Simulation summary

Task: estimate the DFT-r2SCAN result for tetragonal Zr₃Pt [I4̄2m].
Answer: average volume per atom 21.0 Å³/atom

Q: What does r2SCAN+rVV10 give for cubic CsMgAs [P2₁3]?
A: The average volume per atom is 32.5 Å³/atom.

Q: What does r2SCAN+rVV10 give for orthorhombic RaCd₂As₂ [Pnma]?
A: The average volume per atom is 27.6 Å³/atom.

Task: estimate the DFT-PBE result for orthorhombic Cs₂KAgTe [Cmc2₁].
Answer: average volume per atom 53.8 Å³/atom

Task: estimate the DFT-r2SCAN result for hexagonal Sm₃ZrBi₅ [P6₃/mcm].
Answer: average volume per atom 29.0 Å³/atom

Task: estimate the DFT-PBE result for alpha-Zr [P6₃/mmc].
Answer: average volume per atom 23.4 Å³/atom
Experiment gives it a volume of 23.28 Å³/atom (diffraction).

Q: What does r2SCAN+rVV10 give for cubic Ca₃CTe [Pm3̄m]?
A: The average volume per atom is 24.8 Å³/atom.

Q: What does DFT-HSE06 give for rhombohedral Ba₄Lu₂Ti₂O₁₁ [R3̄m]?
A: The average volume per atom is 16.3 Å³/atom.